Calculations on orthorhombic Sc<sub>7</sub>Ge<sub>2</sub>Te<sub>2</sub> (Imm2, orthorhombic) with DFT (r2SCAN) yield a maximum local moment m<sub>max</sub> of 0.41 μB, a magnetization of 0.00 T, an absolute value of the spin polarization at E<sub>F</sub> of 0.00 % and an energy gain of the FM state over the most stable alternative spin configuration of -10 meV per magnetic atom.
Calculations on orthorhombic V<sub>2</sub>MnSi<sub>6</sub> (C222, orthorhombic) with DFT (r2SCAN) (remark: the magnetic order is undecided) yield a maximum local moment m<sub>max</sub> of 1.19 μB, a magnetization of 0.10 T, an absolute value of the spin polarization at E<sub>F</sub> of 83 % and an energy gain of the FM state over the most stable alternative spin configuration of 20.6 meV per magnetic atom.
Calculations on Mn2FeAl3 (P4/mmm) with DFT (r2SCAN) yield a maximum local moment m<sub>max</sub> of 2.83 μB, a magnetization of 0.44 T, an absolute value of the spin polarization at E<sub>F</sub> of 8 % and an energy gain of the FM state over the most stable alternative spin configuration of -40 meV per magnetic atom.
With DFT (r2SCAN), we obtain for zincochromite (zinc chromite) a maximum local moment m<sub>max</sub> of 2.40 μB, a magnetization of 0.00 T and an energy gain of the FM state over the most stable alternative spin configuration of -38 meV per magnetic atom.
With r²SCAN+U, we obtain for triclinic MgZnNiMnTi<sub>4</sub>O<sub>12</sub> (P1, triclinic) a maximum local moment m<sub>max</sub> of 4.11 μB, a magnetization of 0.00 T and an energy gain of the FM state over the most stable alternative spin configuration of -2 meV per magnetic atom.
With DFT (r2SCAN), we obtain for hexagonal Zr<sub>4</sub>Ti<sub>3</sub> (P-6, hexagonal) a maximum local moment m<sub>max</sub> of 0.62 μB, a magnetization of 0.02 T and an absolute value of the spin polarization at E<sub>F</sub> of 5 %.
With hybrid DFT (HSE06), we obtain for monoclinic TiV<sub>2</sub>O<sub>4</sub> (C2/m, monoclinic) a maximum local moment m<sub>max</sub> of 1.97 μB and a magnetization of 0.00 T.
Calculations on Sr2NdRuO6 (Pc) with DFT (r2SCAN) (remark: 4f moments left out) yield a maximum local moment m<sub>max</sub> of 1.62 μB, a magnetization of 0.00 T and an energy gain of the FM state over the most stable alternative spin configuration of -12 meV per magnetic atom.
With DFT (r2SCAN), we obtain for TiVCu (P4/nmm) a maximum local moment m<sub>max</sub> of 1.09 μB, a magnetization of 0.00 T, an absolute value of the spin polarization at E<sub>F</sub> of 0.00 % and an energy gain of the FM state over the most stable alternative spin configuration of -16 meV per magnetic atom.
Calculations on tetragonal RhPt<sub>5</sub> (P4/mmm, tetragonal) with DFT (r2SCAN) yield a maximum local moment m<sub>max</sub> of 0.94 μB, a magnetization of 0.00 T, an absolute value of the spin polarization at E<sub>F</sub> of 0.00 % and an energy gain of the FM state over the most stable alternative spin configuration of -6 meV per magnetic atom.
Calculations on orthorhombic Mn<sub>5</sub>Ge (Cmmm, orthorhombic) with revTPSS yield a maximum local moment m<sub>max</sub> of 2.46 μB, a magnetization of 0.00 T and an absolute value of the spin polarization at E<sub>F</sub> of 0.00 %.
With DFT (r2SCAN), we obtain for Ni4Ir (I4/mmm) a maximum local moment m<sub>max</sub> of 0.83 μB, a magnetization of 0.73 T, an absolute value of the spin polarization at E<sub>F</sub> of 58 % and an energy gain of the FM state over the most stable alternative spin configuration of 29 meV per magnetic atom.
With DFT (r2SCAN), we obtain for tetragonal Fe<sub>2</sub>Ni<sub>3</sub> (P4/mmm, tetragonal) a maximum local moment m<sub>max</sub> of 3.16 μB, a magnetization of 1.67 T, an absolute value of the spin polarization at E<sub>F</sub> of 47 % and an energy gain of the FM state over the most stable alternative spin configuration of 24 meV per magnetic atom. In the lab, Fe0.4Ni0.6 (alloy, Fm-3m) shows a saturation moment per atom of 1.5 μB (magnetisation).
Calculations on monoclinic Ho<sub>3</sub>Fe<sub>2</sub>Ge<sub>4</sub> (C2/m, monoclinic) with DFT (r2SCAN) (remark: 4f moments left out) yield a maximum local moment m<sub>max</sub> of 2.40 μB, a magnetization of 0.00 T, an absolute value of the spin polarization at E<sub>F</sub> of 0.00 % and an energy gain of the FM state over the most stable alternative spin configuration of -76 meV per magnetic atom.
With DFT (r2SCAN), we obtain for L12 Mn<sub>3</sub>Ge (remark: the magnetic order is undecided) a maximum local moment m<sub>max</sub> of 3.52 μB, a magnetization of 0.00 T, an absolute value of the spin polarization at E<sub>F</sub> of 0.00 % and an energy gain of the FM state over the most stable alternative spin configuration of -117 meV per magnetic atom. Experiment gives it an ordered moment of 0.87 μB (powder, for Mn, saturation magnetisation per Mn). Experiment gives Mn3Ge (D0_22, I4/mmm) a saturation magnetisation of 0.09 T (298 K).
Calculations on hexagonal Ta<sub>3</sub>V<sub>7</sub>Si<sub>6</sub> (P-62m, hexagonal) with DFT (r2SCAN) yield a maximum local moment m<sub>max</sub> of 1.13 μB, a magnetization of 0.17 T, an absolute value of the spin polarization at E<sub>F</sub> of 13 % and an energy gain of the FM state over the most stable alternative spin configuration of 11 meV per magnetic atom.